According to r2SCAN meta-GGA, HfSc5N6 (No. 12) has a net magnetic moment μ of 0.00 μB/atom.

According to r²SCAN+rVV10, ScTe4 (P4/mcc) has a net magnetic moment μ of 0.00 μB/atom.

At the r2SCAN meta-GGA level, GaNi3La3 (No. 63) shows a net magnetic moment μ of 0.00 μB/atom.

At the r2SCAN meta-GGA level, Mn3FeCo4 (P4/mmm) shows a net magnetic moment μ of 2.14 μB/atom.

At the r²SCAN+rVV10 level, Ge3Te2Se (No. 164) shows a net magnetic moment μ of 0.00 μB/atom.

According to r2SCAN meta-GGA, AlNb5 (No. 12) has a net magnetic moment μ of 0.00 μB/atom.

At the r2SCAN meta-GGA level, Al2Os (No. 139) shows a net magnetic moment μ of 0.00 μB/atom.

According to r2SCAN meta-GGA, NbTaMgBa3O9 (No. 156) has a net magnetic moment μ of 0.00 μB/atom.

At the r²SCAN+rVV10 level, chalcopyrite CdSnP2 (I-42d) shows a net magnetic moment μ of 0.00 μB/atom.

According to r2SCAN meta-GGA, Al4GaFe7 (No. 8) (remark: the magnetic order is undecided) has a net magnetic moment μ of 0.00 μB/atom.

According to r2SCAN meta-GGA, Fe2MnSi (Fm-3m) has a net magnetic moment μ of 0.00 μB/atom. Experimentally, it has a saturation moment per atom of 0.525 μB (magnetization).

According to r²SCAN+rVV10, Ti5Si2Sb2 (No. 64) has a net magnetic moment μ of 0.00 μB/atom.

According to DFT (PBEsol), Sn2Ni4Sr (No. 140) has a net magnetic moment μ of 0.00 μB/atom.

According to r2SCAN meta-GGA, Ni3Fe2 (No. 12) has a net magnetic moment μ of 1.59 μB/atom. As measured, Fe0.4Ni0.6 (alloy, Fm-3m) has a saturation moment per atom of 1.5 μB (magnetisation).

According to r2SCAN meta-GGA, MoLu2O6 (No. 15) has a net magnetic moment μ of 0.00 μB/atom.

At the DFT (PBEsol) level, SnHf (No. 198) shows a net magnetic moment μ of 0.00 μB/atom.

According to r2SCAN meta-GGA, GaNiMn6N2 (No. 225) has a net magnetic moment μ of 2.11 μB/atom.

According to r2SCAN meta-GGA, Os2RbO6 β-pyrochlore has a net magnetic moment μ of 0.00 μB/atom.

At the r2SCAN meta-GGA level, VHf5C3 (No. 12) shows a net magnetic moment μ of 0.00 μB/atom.

At the r2SCAN meta-GGA level, B20 CoSi (No. 198) shows a net magnetic moment μ of 0.00 μB/atom.

At the r2SCAN meta-GGA level, Fe4LuGe2 (No. 58) shows a net magnetic moment μ of 1.37 μB/atom.

At the r2SCAN meta-GGA level, URhSi2 (Pnma) shows a net magnetic moment μ of 0.00 μB/atom.

At the r2SCAN meta-GGA level, CdBeS2 (Pna21) shows a net magnetic moment μ of 0.00 μB/atom.

According to r2SCAN meta-GGA, Sc5HfC4 (C2/m) has a net magnetic moment μ of 0.11 μB/atom.